Computed values

Nb5Pd4Au in P4/mmm; HISS; theoretical electronic band gap 0.00 eV
Y₄PdCu₂Zn, (112̄0) surface slab, approximately 7 Å thick, {110} in cubic notation, with silver replacing the outermost copper; GGA-PBEsol; vacuum work function 3.45 eV
BaAl2S4 in P4/nbm, (100) surface, 3.8 Å film; GGA-PBEsol; electron affinity χ 2.77 eV
Ti3CrRu4 in P4/mmm, neutral Ti vacancy (14-fold site), 32-atom cell; GGA-PBEsol; average nearest-neighbor outward relaxation at the defect site -0.025 Å; greatest distance moved by any host atom 0.102 Å
Zr₈CN₂(010) surface in C2/m, 11.5 Å thick layer; r2SCAN+D3(BJ); surface energy 2.26 J m-2
YSc₂N₃ in Cmcm, arsenic dopant on a nitrogen site (next to 2 Sc and 3 Y), 1-in-18 replacement; r²SCAN; substitution energy 3.38 eV
chalcopyrite CuBSe₂ in I4̄2d; HSE; theoretical largest energy gap near the Fermi level 2.386 eV; theoretical gap between the highest occupied and lowest unoccupied levels 2.386 eV
1T-vanadium disulfide; LDA (VWN); density of states N(E) averaged over approximately E_F ± 0.4 eV 0.678 states/eV per atom; largest atomic spin magnetic moment 0.000 μB
O1-nickel dioxide in P3̄m1; TASK; theoretical largest energy gap near the Fermi level 1.218 eV; theoretical gap between the highest occupied and lowest unoccupied levels 1.218 eV
Ca₃Cu₄Si₂(010) surface in C2/m, 4.0 Å thick layer; r²SCAN; surface energy 1.07 J m-2
LaZnGa₃ in P1̄, neutral vacant zinc site, calculated in a cell of 30 atoms; HSE; density of states N(E) averaged over approximately E_F ± 0.4 eV 0.253 states/eV per atom
Rb₃LuSc₂Po₆ in C2/m; r²SCAN; volume 37.6 Å3/atom
YSc3In2N6 in P-3m1, Pb substituting for In, 1 in 8; LDA (remark: doubtful: it includes the strain energy of another functional's geometry); substitution energy 2.21 eV
MnCoPtZn in F4̄3m, neutral manganese-on-platinum antisite defect, calculated in a cell of 32 atoms; r²SCAN; density of states N(E) averaged over approximately E_F ± 0.4 eV 0.590 states/eV per atom; spin polarisation of the electronic states near the Fermi level -34.63 %; net spin magnetisation per cell 45.1 μB; largest atomic spin magnetic moment 3.846 μB
cubic calcium fluoride, barium dopant on a calcium site, with 25% barium; LDA; theoretical largest energy gap near the Fermi level 6.142 eV; theoretical gap between the highest occupied and lowest unoccupied levels 6.142 eV; vs experiment: undoped CaF2 (Fm-3m): band gap = 11.8 eV (indirect)
CsK2At3 in P-3m1, (11-20) surface, 10.4 Å film; MS-PBEl; electron affinity χ 1.69 eV
ordered Cs₀.₅Rb₀.₅H in P4/mmm, barium dopant on a cesium site, 1-in-8 replacement; MACE-MPA-0 (machine-learned potential); substitution energy -0.35 eV
TiTaGe in I4/mmm; r²SCAN; volume 17.0 Å3/atom
TiNbNi in Ima2, (010) surface, 12.1 Å film; HSE; density of states N(E) averaged over approximately E_F ± 0.2 eV 0.742 states/eV per atom
Pt₉CuIn₂ in P4/mmm, neutral vacant platinum site (site 4 of 4), 24-atom supercell, referenced to the pure elements; LDA (remark: doubtful: it includes the strain energy of another functional's geometry); defect formation enthalpy ΔH_f 1.42 eV
Hg2Mg2BeSe3Te2 in Cm; r²SCAN; volume 27.9 Å3/atom
AgZnPS₄(100) surface in I4̄, 11.3 Å thick layer; r²SCAN; theoretical smallest valence-to-conduction band gap at the same k-point 2.822 eV; vs experiment: bulk AgZnPS4 (Pna21): band gap = 2.76 eV (powder, optical gap)
Sr5N2Se2 in C2/m, (110) surface, 9.2 Å film; r²SCAN; ionisation energy 3.58 eV
YPdTl in P31m, neutral vacant palladium site (next to 3 Tl and 6 Y), 27-atom supercell, referenced to the pure elements; GGA-PBEsol; defect formation enthalpy ΔH_f 1.85 eV